Computed values

bismuth tantalate (space group I4$_{1}$/amd), on the lattice of BiVO4
functional: HSE06
theoretical direct band gap: 4.236 eV
experiment: unstrained BiTaO4 (P-1): band gap = 3.06 eV (powder, UV-vis diffuse reflectance)

francium molybdenum copper iodide (Fr$_{2}$MoCuI$_{6}$) (space group Fm$\bar{3}$m), at 1.5 GPa
functional: PBEsol
remark: not the ground state
magnetic moment per atom: 0.30 μ_B/atom

Ta4CrRu3N4 (space group I4mm)
functional: r2SCAN
V/N: 11.7 Å³ per atom

SrCaMgPAs (space group Cmc2$_{1}$), at 1 GPa
functional: MACE-MPA-0 (machine-learned potential)
lowest zone-centre optic mode frequency (negative when imaginary): 76.03 cm^-1

GaAl$_{4}$BP$_{6}$ (space group Cm)
functional: GFN1-xTB (tight binding)
Debye temperature from elastic constants: 479.9 K

Cu$_{2}$HgIn$_{2}$Se$_{3}$S$_{2}$ (space group Cm)
functional: PET-OMAD-S (machine-learned potential)
shear sound speed (polycrystalline): 1.811 km/s
Debye temperature from elastic constants: 211.8 K

scandium oxide (Sc$_{6}$O) (space group P$\bar{3}$1m)
functional: r2SCAN
V/N: 21.0 Å³ per atom

hafnium nitride (Hf$_{4}$N) (space group Pm$\bar{3}$m), -2.25% uniaxial strain along [001]
functional: SCAN+rVV10
theoretical band-gap energy: 0.00 eV

zeta′-Au$_{5}$Sn, +1.5% uniaxial strain along [0001], other dimensions held
functional: WC
average DOS within approximately ±0.2 eV of the Fermi level: 0.281 states/eV per atom

silver yttrium sulfide (AgYS$_{2}$) (space group I4$_{1}$/amd)
functional: r²SCAN+D3(BJ)
V/N: 21.4 Å³ per atom

BeIn$_{2}$SnAs$_{2}$P$_{2}$ (space group C2), at 1 GPa
functional: HSE06
distance from arsenic to the furthest atom in its first coordination sphere: 2.292 Å
dilatation ΔV/V: -1.413 %

yttrium scandium gallium nitride (YSc$_{2}$GaN$_{4}$) (space group R3m)
functional: r2SCAN
harmonic mean of the directional hole effective masses: 0.668 m_e